Computed values

When the YAgSb2(100) surface in P4/nmm (slab thickness = 6.4 Å) is calculated with PBEsol, the workfunction is 4.34 eV.
When ordered Mg0.5Zn0.5 in Amm2 is calculated with PBE, the density of states within about 0.4 eV of the Fermi energy is 0.316 states/eV per atom.
When an O_F center in PbFCl in Pmmn (doped at 1 in 8, biaxially strained by -2% in the (100) plane) is calculated with PBE, the computed largest gap near EF is 3.073 eV and the computed E_LUMO − E_HOMO is 0.000 eV. When undoped PbFCl (P4/nmm) is measured, the band gap is 5.2 eV (single crystal, reflection spectroscopy).
When ordered Ge0.25Si0.75 in R3m is calculated with PBE, the computed band-gap energy is 0.61 eV.
When ordered Cd0.8Zn0.2Te in Imm2 is calculated with bond-order (force field), the bulk modulus is 40 GPa.
We ran PBEsol on Zn2SeS in Pmn21 and found that its atomic volume is 20.7 Å^3/atom.
We ran PET-OMAD-S (machine-learned potential) on La2YSe3 in Immm and found that its G_VRH is 19.20 GPa, its Hill-averaged Young's modulus is 52.68 GPa, its ω_max(Γ) of the simulation cell is 186.8 1/cm, its alloy formation enthalpy from the Fm-3m parent compounds LaSe and YSe is 12.03 meV atom⁻¹, its Hill-averaged Poisson ratio is 0.372 and its longitudinal wave velocity of the polycrystalline aggregate is 3.807 km s⁻¹.
We ran PBEsol on monoclinic Cu2SnS3 and found that its minimum nearest-neighbour distance is 2.262 Å.
When a neutral N_i center in SrAl2Si2 in P-3m1 (45-atom host supercell) is calculated with r²SCAN, the density of states within about 0.4 eV of the Fermi energy is 0.147 states/eV per atom.
When the (0001) surface of alpha-quartz SiO2 in P3221 (5.4 Å film) is calculated with PBE+D3(BJ), the VBM depth below vacuum is 8.00 eV. Measurements on SiO2 (amorphous) find an ionisation energy of 9.4 eV.
We ran HSE06@PBE on Ge4S2SeTe in Pm and found that its computed band-gap energy is 0.94 eV.
When the (11-20) surface of Ga2NP in P3m1 (7.0 Å film) is calculated with WC (remark: doubtful: it includes the strain energy of another functional's geometry), the surface energy σ is 0.47 J/m^2.
We ran PBEsol on the SrNi2Ge2(100) surface in I4/mmm (slab thickness = 8.3 Å) and found that its surface energy σ is 1.17 J/m^2.
When a neutral v_In center (next to 4 P) in In6P5As in C222 (24-atom host supercell) is calculated with PBEsol0 (remark: doubtful: a missing or small moment may come from starting with too little spin, or none), the computed largest gap near EF is 0.856 eV, the computed E_LUMO − E_HOMO is 0.000 eV, the net μ_spin per cell is 0.000 μ_B and the maximum local spin moment is 0.000 μ_B.
We ran PBEsol on the SrSi2(11-20) surface in R-3m (slab thickness = 7.8 Å) and found that its workfunction is 2.96 eV.
We ran PBE on the zinc-blende AlP(110) surface in F-43m (slab thickness = 11.7 Å) and found that its VBM depth below vacuum is 5.72 eV.
When a neutral H_i center in ordered Ga0.2Al0.8As in Cm (30-atom host supercell) is calculated with PBE+D3, the computed largest gap near EF is 1.058 eV and the computed E_LUMO − E_HOMO is 0.000 eV.
We ran r²SCAN+SOC on the PbSn4(100) surface in I-4m2 (slab thickness = 4.7 Å) (remark: doubtful: it includes the strain energy of another functional's geometry) and found that its surface energy σ is 0.48 J/m^2.
When the GeBiTe2(11-20) surface in R-3m (slab thickness = 8.3 Å) is calculated with vdW-DF-cx (remark: doubtful: it includes the strain energy of another functional's geometry), the surface energy σ is 0.48 J/m^2.
We ran PBE+D3(BJ) on a neutral Al interstitial in In5AlN6 in P3m1 (36-atom cell, from the pure elements) (remark: doubtful: it includes the strain energy of another functional's geometry) and found that its formation energy is 2.69 eV.
When Al2MnCu in P4/mmm is calculated with WC, the net magnetization is 0.50 μB per atom.
When a Mg_Li center (site 2 of 5) in Li5CuCl6 in P3m1 (1 of 15 replaced) is calculated with PBE, the unit-cell parameter a is 3.966 Å, the unit-cell edge length c is 18.95 Å, the average bond length at the dopant site (4 nearest neighbors) is 2.505 Å and the relative change in mean atomic volume is 2.754 %.
We ran PBE on the ScAl3O6(10-10) surface in P-3m1 (slab thickness = 5.4 Å) and found that its nearest-neighbor distance averaged over all atoms is 1.845 Å, its film thickness t from the outermost nuclear positions is 4.761 Å and its minimum nearest-neighbour distance is 1.733 Å.
We ran PBEsol on L10 NiPd and found that its atomic volume is 12.6 Å^3/atom.
When a Sb_W center (site 2 of 2) in W2Mo2S7Se in Cm (1 of 4 replaced) is calculated with HSEsol, the computed largest gap near EF is 0.274 eV and the computed E_LUMO − E_HOMO is 0.000 eV.
When the CaMnSi(100) surface in P4/nmm (slab thickness = 7.9 Å) is calculated with SevenNet-0 (machine-learned potential), the surface energy σ is 0.92 J/m^2.
When La substituting for Cd in CdZn2O3 in P3m1 (1 in 4) is calculated with PBE, the unit-cell parameter a is 3.400 Å, the unit-cell edge length c is 8.524 Å, the average bond length at the dopant site (4 nearest neighbors) is 2.271 Å and the relative change in mean atomic volume is 2.871 %.
We ran PBE on a Zr_Ta center in HfTa2C3 in C2/m (1 of 10 replaced) and found that its ΔE_sub is -0.61 eV.
We ran PBE+D3(BJ) on a sheet of InGaSe2 in P-3m1 (1 layer) (remark: doubtful) and found that its VBM depth below vacuum is 5.83 eV.
When W2B in I4/mcm is calculated with PBEsol, the density of states within about 0.2 eV of the Fermi energy is 0.575 states/eV per atom.
When a sheet of HfZrN2Cl2 in R3m (2 layers) is calculated with PBE (remark: doubtful), the VBM depth below vacuum is 6.64 eV.
When epsilon-InSe in P-6m2 is calculated with PBE+D3(BJ), the atomic volume is 29.0 Å^3/atom.